Calculations on CaCuGeSi2 (space group I4mm) with GGA-PBEsol yield a lowest optical phonon at the zone centre (negative if imaginary) of 99.15 cm⁻¹, a resistivity from phonons at 300 K (in the basal plane) of 12.28 μΩ cm, a resistivity from phonons at 300 K (along c) of 53.82 μΩ cm, an electron-phonon coupling constant λ of 0.420 and an electrons' mean free path at 300 K of 11.20 nm.
With GGA-PBEsol, we obtain for ZrTaTi2Si4 (space group Pm) a lowest optical phonon at the zone centre (negative if imaginary) of 127.0 cm⁻¹, an electron-phonon coupling constant λ of 0.367 and an electrons' mean free path at 300 K of 6.062 nm.
With r²SCAN, we obtain for AgSeO4 (space group P-1) (with the lattice vectors of AgSO4) a lowest optical phonon at the zone centre (negative if imaginary) of 64.74 cm⁻¹.
With r²SCAN, we obtain for Hf2Si2SeS (space group P4mm) a lowest optical phonon at the zone centre (negative if imaginary) of 96.45 cm⁻¹.
With MACE-MPA-0 (machine-learned potential), we obtain for TaWN (space group P31m) a lowest optical phonon at the zone centre (negative if imaginary) of 20.46 cm⁻¹.
With HSE, we obtain for barium (Ba) (space group Cmcm) a lowest optical phonon at the zone centre (negative if imaginary) of 22.94 cm⁻¹.
Calculations on Mg2IrAl3 (space group P6_3/mmc) with GGA-PBEsol yield a lowest optical phonon at the zone centre (negative if imaginary) of 84.56 cm⁻¹, a resistivity from phonons at 300 K (in the basal plane) of 32.66 μΩ cm, a resistivity from phonons at 300 K (along c) of 18.60 μΩ cm, an electron-phonon coupling constant λ of 0.510 and an electrons' mean free path at 300 K of 6.088 nm.
With PET-OMAD-S+D3(BJ) (machine-learned potential), we obtain for Ga4TeSeS2 (space group Cm) a lowest optical phonon at the zone centre (negative if imaginary) of 52.22 cm⁻¹.
Calculations on LaIrSiN (space group P4/nmm) with MACE-MPA-0 (machine-learned potential) yield a lowest optical phonon at the zone centre (negative if imaginary) of 65.61 cm⁻¹.
Calculations on NbAu2 (space group P6/mmm) (external pressure of 4 GPa) with optB86b-vdW yield a lowest optical phonon at the zone centre (negative if imaginary) of 55.10 cm⁻¹.
Calculations on Cu2HgSiSe2Te2 (space group Fmm2) with PET-OMAD-S (machine-learned potential) yield a lowest optical phonon at the zone centre (negative if imaginary) of 26.54 cm⁻¹.
With GGA-PBEsol, we obtain for Ag2HgGeS3Te (space group Cm) ((001) in-plane biaxial strain of +1.5%) a lowest optical phonon at the zone centre (negative if imaginary) of 21.09 cm⁻¹.
Calculations on GaAl2N3 (space group Imm2) (with the lattice vectors of ScAl2N3) with GGA-PBEsol yield a lowest optical phonon at the zone centre (negative if imaginary) of 208.4 cm⁻¹, a mean electronic relative permittivity of 5.261 and a long-wavelength refractive index (mean over directions) of 2.294. Experimentally, GaAl2N3 (alloy, P63mc) has a refractive index of 2.174 (film, in the basal plane, prism coupling at 632.8 nm).
With r²SCAN, we obtain for Nb3MoRu2 (space group Cmmm) ((001) in-plane biaxial strain of -0.75%) a lowest optical phonon at the zone centre (negative if imaginary) of 120.7 cm⁻¹.
Calculations on FeCd2Ag (space group P4/mmm) with HSE12s (remark: doubtful) yield a lowest optical phonon at the zone centre (negative if imaginary) of 70.88 cm⁻¹.
With GGA-PBEsol, we obtain for Mg5CdZn4Sn2 (space group I4/mmm) a lowest optical phonon at the zone centre (negative if imaginary) of 30.88 cm⁻¹.